{"formula": "Pb2 S3 Sn1", "sg": "Immm", "xc": "PET-MAD-S 1.6 (machine-learned potential)", "lowest optical-branch frequency at the BZ center (negative for an imaginary mode) [1/cm]": -121.7}
{"formula": "S1 Se1 Sn2", "sg": "P4/mmm", "xc": "DFT-PBE", "density ρ [g/cm^3]": 5.465, "average nearest-neighbor distance ⟨dNN⟩ [Å]": 2.980, "unit-cell edge length a [Å]": 4.214, "unit-cell edge length c [Å]": 5.962, "average of the 6 shortest interatomic distances from the Sn site [Å]": 2.980}
{"formula": "cubic quadruple perovskite SrMn7O12", "xc": "DFT-r2SCAN", "magnetic moment per atom [Bohr magnetons per atom]": 1.35}
{"formula": "F6 O4 Pb1 Zr3", "sg": "Fm-3m", "case": "pressure: 8 GPa", "xc": "DFT-PBEsol", "remark": "without LO-TO splitting", "top zone-centre optical mode [1/cm]": 680}
{"formula": "Ga3 In5 S3 Se5", "sg": "Pm", "case": "(001)-plane biaxial strain: +2%", "xc": "SevenNet-0+D3(BJ) (machine-learned potential)", "E_strained − E_unstrained [meV/atom]": 6.087, "average in-plane stress (tensile positive) [GPa]": 1.745}
{"formula": "Co3 Fe3 Pt2", "sg": "P-4m2", "xc": "LAK", "theoretical energy band gap [eV]": 0.00}
{"formula": "AlBN2", "sg": "P-3m1", "case": "at 3 GPa", "xc": "HSE06@PBE", "theoretical energy band gap [eV]": 3.08}
{"formula": "MgCd2HgSe4", "sg": "Pmm2", "xc": "MACE-MPA-0 (machine-learned potential)", "incompressibility [GPa]": 40}
{"formula": "O6 Pb2 Sn1 Zr1", "sg": "Pmm2", "xc": "DFT-r2SCAN", "d_max from Zr to its first coordination shell [Å]": 2.165}
{"formula": "Co1 Cu1 P2 Y1", "sg": "I-4m2", "case": "uniaxially strained by -3% along [001]", "xc": "rSCAN", "density of electronic states g(E) within roughly 0.2 eV on either side of the Fermi level [states/eV per atom]": 0.332}
{"formula": "WSSe", "case": "sheet, -0.75% biaxial strain in its plane", "xc": "DFT-PBEsol", "remark": "doubtful", "EA [eV]": 4.02}
{"formula": "cubic PbTiO3", "sg": "Pm-3m", "case": "started as Pmmm", "xc": "PET-OMat-S (machine-learned potential)", "V/N [Å3/atom]": 12.5, "experiment": "PbTiO3 (P4mm): volume = 12.63 Å³/atom (diffraction)"}
{"formula": "B2 CoFe", "sg": "Pm-3m", "case": "(001)-plane biaxial strain: -3%", "xc": "DFT-PBE", "density of electronic states g(E) within roughly 0.2 eV on either side of the Fermi level [states/eV per atom]": 0.752, "average band velocity magnitude at EF [10⁵ m/s]": 3.709, "spin polarisation near the Fermi level [%]": -61.41, "maximum local spin moment [μ_B]": 2.676, "experiment": "unstrained CoFe (Pm-3m): ordered moment = 2.9 μB (for Fe, ordered alloy, neutron diffraction and magnetometer)"}
{"formula": "cubic perovskite CsSnF3", "xc": "DFT-PBEsol", "formation energy per atom [eV atom⁻¹]": -2.47}
{"formula": "Bi1 Cu2 In1 O4", "sg": "P2/m", "xc": "LAK", "me* [m_0]": 0.59}
{"formula": "CdVO3", "sg": "Cmcm", "case": "started as Cmcm", "xc": "revTPSS", "magnetic moment per atom [Bohr magnetons per atom]": 0.20, "experiment": "CdVO3 (Pnma): net moment = 0.2 μB/atom (roughly, at 2 K, by SQUID magnetometry, on a polycrystal)"}
{"formula": "C2 Ta1 V1", "sg": "P4/mmm", "xc": "DFT-PBEsol", "remark": "without LO-TO splitting", "top zone-centre optical mode [1/cm]": 698}
{"formula": "Ti", "sg": "Fm-3m", "xc": "DFT-PBE", "incompressibility [GPa]": 108, "experiment": "Ti (P63/mmc): bulk modulus = 110 GPa (polycrystal, 99.0% Ti, annealed bar)"}
{"formula": "C15 CaAl2", "xc": "PET-MAD-S 1.6 (machine-learned potential)", "V/N [Å3/atom]": 21.3, "experiment": "volume = 21.49 Å³/atom (diffraction)"}
{"formula": "S1 Te1 W1", "sg": "R3m", "case": "[0001], [1-100] shear strain component = +1.5%", "xc": "PBE0@PBE", "theoretical minimum vertical band gap [eV]": 2.782}
{"formula": "Pb1 S2 Sn1", "sg": "Pmm2", "xc": "DFT-r2SCAN", "V/N [Å3/atom]": 26.1}
{"formula": "Mo1 O6 W1", "sg": "P21", "case": "uniaxially strained by +3% along [010]", "xc": "DFT-PBE", "theoretical energy band gap [eV]": 1.30}
{"formula": "Co2 Ru1 Si5 Tm2", "sg": "Ibam", "xc": "DFT-PBE", "unit-cell edge length a [Å]": 9.457, "length of lattice vector b [Å]": 11.34, "unit-cell edge length c [Å]": 5.645}
{"formula": "Mo1 S2", "case": "isolated sheet, uniaxial strain εxx = -1.5%, x ∥ shortest lattice vector", "xc": "GFN1-xTB (tight binding)", "remark": "without LO-TO splitting", "top zone-centre optical mode [1/cm]": 413}